First-principles data

ScLuAl$_2$O$_6$ (P$\bar{3}$m1, #164) / MACE-MPA-0 (machine-learned potential) / V/N 11.0 Å³ per atom
PbMg$_3$S$_2$Se$_2$ (Cmmm, #65) / PBEsol / V/N 21.1 Å³ per atom
HfZr$_3$Au$_6$In$_6$ (I$\bar{4}$2m, #121), -0.8% biaxial strain in the (001) plane / r2SCAN / V/N 19.9 Å³ per atom
manganese metagermanate (R3c, #161), at 2.5 GPa / PBEsol (remark: not the ground state) / maximum site-projected spin moment 4.326 μ_B [measured: MnGeO3 (orthopyroxene (enstatite type), Pbca) at ambient pressure: ordered moment = 4.04 μB (for Mn, 4.2 K, second Mn sublattice, neutron diffraction)]
C11b niobium disilicide / PBE / V/N 14.8 Å³ per atom [measured: NbSi2 (P6222): volume = 14.60 Å³/atom (diffraction)]
HfNbTi2O8 (Pm) / RPBE (remark: doubtful) / mean density of states in a window of roughly ±0.4 eV centred on E$_F$ 0.325 states/eV per atom / spin polarization near E$_F$ 44.52 %
Li$_4$InVO$_6$ (Cm, #8) / LDA (remark: doubtful) / conduction-band effective mass 4.12 m_e
PZT 50/50 (Amm2, #38) / MACE-MPA-0 (machine-learned potential) (remark: doubtful: it relaxed to a cell whose proportions differ from the given one's by over 8%) / modulus of rigidity (Hill average) 25.20 GPa / E$_{Hill}$ 66.94 GPa / Poisson's ratio (Hill) 0.328 / v$_L$ (polycrystal) 3.688 km/s / shear sound speed (polycrystalline) 1.865 km/s / θ$_D$ from the mean sound velocity 253.0 K [measured: PbZr0.5Ti0.5O3 (alloy): shear modulus = 30 GPa (ceramic, sample possibly porous)]
tungsten dioxide (Fm$\bar{3}$m, #225) / PBE+D3(BJ) / K$_0$ 310 GPa
willemite-II silicon nitride (I$\bar{4}$3d, #220), at 15 GPa / GFN1-xTB (tight binding) / enthalpy difference with respect to the P63/m structure 26.67 meV/atom
BaCaTi$_2$O$_6$ (P4/mmm, #123), at 8 GPa / PBEsol / length of lattice vector a 3.867 Å / lattice parameter c 7.714 Å / ρ$_{calc}$ 5.313 g cm⁻³ / nearest-neighbor distance averaged over all atoms 2.073 Å / mean Ba-site bond distance (CN = 12) 2.783 Å
Hf$_3$Zr$_2$CN$_4$ (R3m, #160) / PBEsol / mean density of states in a window of roughly ±0.2 eV centred on E$_F$ 0.307 states/eV per atom
SnSi$_6$C$_7$ (R3m, #160) / PET-MAD-S 1.6 (machine-learned potential) / modulus of rigidity (Hill average) 153.7 GPa / E$_{Hill}$ 365.7 GPa / elastic modulus C$_{11}$ 419.9 GPa / elastic modulus C$_{12}$ 104.4 GPa / elastic modulus C$_{13}$ 58.96 GPa / elastic modulus C$_{33}$ 484.9 GPa
LiPdGa2 (Fm-3m), at 15 GPa / MS2 / mean density of states in a window of roughly ±0.2 eV centred on E$_F$ 0.216 states/eV per atom / average band velocity magnitude at E$_F$ 10.79 10⁵ m/s
Pb$_3$ZrTi$_2$O$_9$ (P$\bar{3}$m1, #164) / SevenNet-l3i5 (machine-learned potential) / formation energy -2.32 eV atom⁻¹
Al$_3$P$_2$As (P3m1, #156) / PET-MAD-S 1.6 (machine-learned potential) / K$_0$ 75 GPa